Computed values

Within HSE06, the (010) surface of Cu3BiSe4 (space group Pmn21) (13.7 Å film) (remark: doubtful: it includes the strain energy of another functional's geometry) is found to have a specific surface energy of 0.27 J m-2.
A neutral vacancy on the P sublattice (VP) in Ga4N3P (space group I-42m) (32-atom cell, from the pure elements) was studied in PBEsol, where its formation energy equals 2.61 eV.
The (101) surface of Ti3Ru2 (space group P4/mmm) (11.9 Å film) was studied in PBEsol, where its work function Φ equals 3.88 eV.
Within BEEF-vdW, the neutral Sb self-interstitial (Sb_{i}) in LaYAsSb (space group R3m) (28-atom cell, from the pure elements) (remark: doubtful: it includes the strain energy of another functional's geometry) is found to have a formation energy of 2.66 eV.
A Cr atom occupying a Si lattice site (CrSi) (site 1 of 2) in keatite (silicon dioxide) (space group P4_32_12) (1 in 12) was studied in TM, where its total spin magnetic moment of the cell equals 2.006 Bohr magnetons and its highest spin magnetic moment among all atomic sites equals 1.696 Bohr magnetons.
Within HSE06, Li2HgHF6 (space group C2/m) (remark: doubtful: it includes the strain energy of another functional's geometry) is found to have an E_form of -1.97 eV per atom.
Within HSE06, PbBiAsO5 (space group P-1) is found to have a hole effective mass (harmonic mean over directions) of 1.211 m₀.
Within HISS, the (11-20) facet of LiCrSe2 (space group R-3m) (14.6 Å film) is found to have a calculated bandgap of 1.00 eV.
Sr4SbAsBr2 (space group I-4m2) was studied in SevenNet-0 (machine-learned potential), where its average volume per atom equals 34.9 A^3/atom.
Within vdW-DF2, CuBSSe (space group Cc) is found to have a calculated widest band gap in the vicinity of the Fermi level of 1.824 eV and a calculated E_LUMO − E_HOMO of 1.824 eV.
The (010) surface of Ba2Ir2BGe2 (space group C2/m) (6.4 Å film) was studied in HSE06, where its work function Φ equals 3.09 eV.
Within r2SCAN, the (100) surface of Co2Pt2Ni7 (space group C2/m) (11.4 Å film) is found to have a magnetic moment of 0.92 μB per atom.
Y2Sc2O (space group P4/mmm) was studied in HISS, where its DOS within ~0.4 eV of E_F equals 0.651 states/eV per atom.
Within r²SCAN+D3(BJ), the neutral Sn self-interstitial (Sn_{i}) in Sr2Pt4Ga3Sn (space group P-4m2) (30-atom cell) (remark: doubtful: a label or description may not fit the structure that was computed) is found to have a DOS within ~0.4 eV of E_F of 0.406 states/eV per atom.
The (11-20) surface of Rh3Cu (space group R-3m) (5.3 Å film) was studied in BEEF-vdW (remark: doubtful: it includes the strain energy of another functional's geometry), where its specific surface energy equals 2.29 J m-2.
The (11-20) facet of ZnO (zinc(II) oxide) (space group R3m) (9.7 Å film) was studied in PBEsol, where its conduction band minimum below the vacuum level equals 4.88 eV. Measurements on ZnO (P63mc) find an electron affinity of 4.38 eV ((11-20) face).
Within r2SCAN, the (001) facet of Pb2HgF6 (space group Immm) (12.2 Å film) is found to have a specific surface energy of 0.28 J m-2.
The (100) facet of Cs2PbCl2Br2 (space group I4/mmm) (8.4 Å film) was studied in r2SCAN, where its E_vac − E_VBM equals 5.53 eV.
Within r2SCAN, MnAu14Ge (space group Amm2) is found to have a DOS within ~0.4 eV of E_F of 0.338 states/eV per atom, a spin polarisation of the electronic states near the Fermi level of -3.78 % and a highest spin magnetic moment among all atomic sites of 4.371 Bohr magnetons.
Within r2SCAN, the (100) surface of GdZnAsO (space group P4/nmm) (5.9 Å film) is found to have a highest spin magnetic moment among all atomic sites of 6.919 Bohr magnetons.
Co2Pt2Cu (space group Imm2) was studied in HSE06 (remark: doubtful: it includes the strain energy of another functional's geometry), where its E_form equals -0.16 eV per atom.
Within HSE06, the (110) facet of NaLiZnSe2 (space group C2/m) (7.6 Å film) is found to have a calculated direct band gap of 3.219 eV.
Ta4MnSi (space group P4/mcc) was studied in PBEsol, where its bulk modulus K equals 218 GPa.
Within HSE06, Ta substituting for Mo (site 1 of 2) in Nb4WMo3 (space group P4/mmm) (1 in 12) is found to have a substitution energy of 0.32 eV.